{"formula": "Ca1 Lu2 O4", "sg": "#63", "xc": "r2SCAN meta-GGA", "volume [Å^3/atom]": 13.3, "measured": "Ca1 Lu2 O4 (Pnma): volume 13.29 Å³/atom (diffraction)"}
{"formula": "As1 Au1 C2 Sc4", "sg": "#187", "xc": "r2SCAN meta-GGA", "electronic density of states at the Fermi level N(E_F) [per eV per atom]": 0.56}
{"formula": "CaMg3Zn8", "sg": "P3m1", "xc": "r2SCAN meta-GGA", "electronic density of states at the Fermi level N(E_F) [per eV per atom]": 0.28}
{"formula": "Fe1 Mn8 Nb3", "sg": "#156", "xc": "r2SCAN meta-GGA", "PDOS(E_F) of niobium 4d orbitals per eV per atom of Nb": 0.70, "PDOS(E_F) of manganese 3d orbitals per eV per atom of Mn": 0.51, "PDOS(E_F) of iron 3d orbitals per eV per atom of Fe": 0.59}
{"formula": "Br5 Cu1 Mg1 Na2", "sg": "#36", "xc": "r²SCAN+rVV10", "effective mass of holes in the a direction [m_0]": 1.6, "m_h* (∥ c) [m_0]": 4.4}
{"formula": "Co1 Pt3", "sg": "#65", "xc": "r2SCAN meta-GGA", "bare plasma frequency ω_pl [eV]": 6.54, "RMS Fermi velocity [×10⁵ m/s]": 6.03, "bulk resistivity × electron mean free path [×10⁻¹⁶ Ω m²]": 7.83, "lowest Drude plasma frequency [eV]": 5.79, "maximum plasma frequency [eV]": 7.40, "best-axis ρλ [×10⁻¹⁶ Ω m²]": 6.14}
{"formula": "Al1 Na1 Se2", "sg": "#140", "xc": "r²SCAN shifted to the HSE06 gap", "direct optical absorption onset E_onset at 1 μm⁻¹ [eV]": 3.53, "theoretical onset–gap separation (E_onset − E_gap) [eV]": 0.32, "direct optical absorption onset E_onset at 10 μm⁻¹ [eV]": 4.36, "direct optical absorption coefficient α at λ = 589 nm [per μm]": 0.00, "ideal solar cell efficiency for a 0.5 μm thick absorber with direct absorption only [%]": 1.0}
{"formula": "Ruddlesden-Popper Sr2TiO4", "sg": "#139", "xc": "r2SCAN meta-GGA", "in-plane (ab) hole effective mass [m_0]": 2.7, "m_h* (∥ c) [m_0]": 1.0}
{"formula": "Mo7 V5", "sg": "#12", "xc": "r2SCAN meta-GGA", "product of resistivity and electron mean free path along the least favourable axis [×10⁻¹⁶ Ω m²]": 8.93}
{"formula": "Co1 Ni1 Si1 Ti1", "sg": "#216", "xc": "r2SCAN meta-GGA", "electronic density of states at the Fermi level N(E_F) [per eV per atom]": 0.40}
{"formula": "Al2O3", "sg": "P21/m", "xc": "r2SCAN meta-GGA", "aluminum 3p occupation number per atom": 0.7, "occupied Al 3p band center relative to the valence band maximum [eV]": -4.19, "oxygen 2p occupation number per atom": 5.2, "occupied O 2p band center relative to the valence band maximum [eV]": -3.16}
{"formula": "Be2 Pt1 Zr2", "sg": "#127", "xc": "r2SCAN meta-GGA", "optical reflectivity R at 450 nm [%]": 47, "optical reflectivity R at 550 nm [%]": 54, "optical reflectivity R at 633 nm [%]": 55, "optical reflectivity R at 650 nm [%]": 55}
{"formula": "orthorhombic EuNbO3", "xc": "r2SCAN meta-GGA", "width of the energy range where the principal components of Re ε differ in sign [eV]": 0.00, "average interband ε₂ between 800 and 2500 nm": 6.6}
{"formula": "Ba3 Si4", "sg": "#136", "xc": "r2SCAN meta-GGA", "first-order pressure coefficient of the electronic gap [meV/GPa]": -57.5, "theoretical band gap volume deformation potential [eV]": 2.05, "theoretical rate of change of the minimum vertical gap with the natural logarithm of volume [eV]": 2.05, "inverse volume compressibility [GPa]": 35.7}
{"formula": "Mn2 Ni1 O6", "sg": "#162", "xc": "r²SCAN+U+rVV10", "saturation magnetic polarisation J_s [T]": 0.76}
{"formula": "Al1 Au1 Ni1 Zr1", "sg": "#186", "xc": "r2SCAN meta-GGA", "remark": "metallic, and in good metals electrons carry most of the heat", "Pugh's ratio B/G": 2.25, "v_l [km s⁻¹]": 5.14, "shear-wave speed c_s [km s⁻¹]": 2.71, "average elastic wave velocity v_m [km s⁻¹]": 3.03, "Debye temperature T_D [K]": 355, "glass limit of κ_lat [W/(m·K)]": 0.91}
{"formula": "Au3 Ca2 In4", "sg": "#62", "xc": "r2SCAN meta-GGA", "electronic density of states at the Fermi level N(E_F) [per eV per atom]": 0.40}
{"formula": "Cs3 O2 Tl1", "sg": "#59", "xc": "r²SCAN+rVV10", "volume [Å^3/atom]": 30.8}
{"formula": "Ag4 As2 Ca1", "sg": "#166", "xc": "r2SCAN meta-GGA", "mean Bader charge on calcium atoms [e]": 1.45, "mean Bader charge on silver atoms [e]": 0.05, "mean Bader charge on arsenic atoms [e]": -0.82}
{"formula": "Mg4 Si1 Te6", "sg": "#9", "xc": "r²SCAN+rVV10", "electron m* at 13° relative to the a axis [m_0]": 0.26, "effective mass of electrons in the plane perpendicular to that direction [m_0]": 0.29}
{"formula": "S2 Sn1 Y4", "sg": "#63", "xc": "r²SCAN+rVV10", "average interband ε₂ between 800 and 2500 nm": 23}
{"formula": "Ca3 O6 Te1", "sg": "#148", "xc": "r2SCAN meta-GGA", "mean Bader charge on calcium atoms [e]": 1.61, "mean Bader charge on tellurium atoms [e]": 3.44, "mean Bader charge on oxygen atoms [e]": -1.38}
{"formula": "La1 Mg9 Pd3", "sg": "#12", "xc": "r2SCAN meta-GGA", "⟨V_Bader⟩(La) [Å3]": 27.3, "⟨V_Bader⟩(Mg) [Å3]": 10.9, "⟨V_Bader⟩(Pd) [Å3]": 47.0}
{"formula": "Ta2VC2", "sg": "R-3m", "xc": "r2SCAN meta-GGA", "ε′(633 nm)": 5.4, "Im(ε) at 633 nm": 19}